Computed values

Q: What does TM give for Pt2ZnPb2 [P-3m1]?
A: The formation enthalpy is -0.17 eV atom⁻¹.

Task: estimate the AM05 result for AgAuCu2In8 [I4/mmm] (remark: doubtful: it includes the strain energy of another functional's geometry).
Answer: formation enthalpy -0.02 eV atom⁻¹

Q: What does RPA@r2SCAN give for SrGeN2O8 [C2/m]?
A: The formation enthalpy is -0.82 eV atom⁻¹.

Task: estimate the r2SCAN meta-GGA result for terbium oxysulfide [I4/mmm].
Answer: formation enthalpy -3.37 eV atom⁻¹
As measured, Tb2O2S (P-3m1) has a formation enthalpy of -1763 kJ/mol, or -3.654 eV/atom (powder, average of compiled experimental values).

Q: What does MACE-MPA-0 (machine-learned potential) give for TiCrAl6 [P4/mmm]?
A: The formation enthalpy is -0.26 eV atom⁻¹.

Q: What does TM give for MoCo4Pt [F-43m] (remark: doubtful)?
A: The formation enthalpy is -0.03 eV atom⁻¹.

Q: What does MACE-MPA-0 (machine-learned potential) give for Lu2TiNbO7 [Cmcm]?
A: The formation enthalpy is -3.13 eV atom⁻¹.

Task: estimate the MACE-MPA-0 (machine-learned potential) result for VMn3 [Pm-3m].
Answer: formation enthalpy -0.03 eV atom⁻¹

Q: What does BEEF-vdW give for Ta2OsIr2NiZn2 [C2] (remark: doubtful: it includes the strain energy of another functional's geometry)?
A: The formation enthalpy is -0.34 eV atom⁻¹.

Task: estimate the r2SCAN meta-GGA result for copper(II) hexafluorozirconate [P-3].
Answer: formation enthalpy -3.06 eV atom⁻¹

Task: estimate the r2SCAN meta-GGA result for VTiAs2 [Pmc21].
Answer: formation enthalpy -0.76 eV atom⁻¹

Task: estimate the rVV10 result for C18H10Se4 [P-1].
Answer: formation enthalpy 0.06 eV atom⁻¹

Task: estimate the MACE-MPA-0 (machine-learned potential) result for Nb4TiC4 [I4/m].
Answer: formation enthalpy -0.67 eV atom⁻¹

Q: What does r2SCAN meta-GGA give for MgHgZn2S4 [I-42m]?
A: The formation enthalpy is -0.94 eV atom⁻¹.

Task: estimate the optB88-vdW result for HgZn4S5 [I-4].
Answer: formation enthalpy -0.96 eV atom⁻¹

Q: What does PET-MAD-S 1.6+D3(BJ) (machine-learned potential) give for CaSrP2Te3Se3 [P1]?
A: The formation enthalpy is -0.87 eV atom⁻¹.

Task: estimate the r2SCAN meta-GGA result for Sr3HfZrO7 [I4mm].
Answer: formation enthalpy -3.55 eV atom⁻¹

Q: What does DFT (PBEsol) give for Ni8AgAl3 [P-6m2]?
A: The formation enthalpy is -0.26 eV atom⁻¹.

Q: What does HSE06 hybrid DFT give for Ta5Mn4Co [P4/mmm]?
A: The formation enthalpy is 0.21 eV atom⁻¹.

Q: What does PBE+U give for Co2IrMoO8 [C2/m]?
A: The formation enthalpy is -1.44 eV atom⁻¹.

Q: What does r2SCAN meta-GGA give for Fe2Ni9Pb [P4/mmm]?
A: The formation enthalpy is -0.01 eV atom⁻¹.

Task: estimate the HSE06 hybrid DFT result for Fe3RhSi4 [R3] (remark: doubtful).
Answer: formation enthalpy -0.33 eV atom⁻¹

Q: What does DFT (PBEsol) give for Co4NiAl3 [P4mm]?
A: The formation enthalpy is -0.27 eV atom⁻¹.

Q: What does HSE06+D3(BJ) give for 1T-niobium diselenide (remark: doubtful: it includes the strain energy of another functional's geometry)?
A: The formation enthalpy is -0.91 eV atom⁻¹.

Task: estimate the r2SCAN meta-GGA result for BaGe3Te4 [Pm].
Answer: formation enthalpy -0.50 eV atom⁻¹

Task: estimate the HSE06 hybrid DFT result for Cd2Cu2PAs [P-6m2] (remark: doubtful: it includes the strain energy of another functional's geometry).
Answer: formation enthalpy 0.02 eV atom⁻¹

Task: estimate the r2SCAN meta-GGA result for Hg5ZnS4TeSe [Pm] (remark: doubtful).
Answer: formation enthalpy -0.28 eV atom⁻¹

Task: estimate the TM result for Sc2FeAl4Sn2 [I4/mmm].
Answer: formation enthalpy -0.47 eV atom⁻¹

Q: What does PET-MAD-S 1.6 (machine-learned potential) give for Sn3WSe8 [R-3m] (remark: doubtful: it includes the strain energy of another functional's geometry)?
A: The formation enthalpy is -0.37 eV atom⁻¹.

Q: What does DFT (PBEsol) give for In5PAs4 [Imm2]?
A: The formation enthalpy is -0.19 eV atom⁻¹.

Task: estimate the r2SCAN+rVV10 result for Ag5Cu3 [P2/m].
Answer: formation enthalpy 0.08 eV atom⁻¹

Q: What does HSE06 hybrid DFT give for SrNi2Ga2 [I4/mmm] (remark: doubtful: it relaxed to a cell whose proportions differ from the given one's by over 8%)?
A: The formation enthalpy is -0.38 eV atom⁻¹.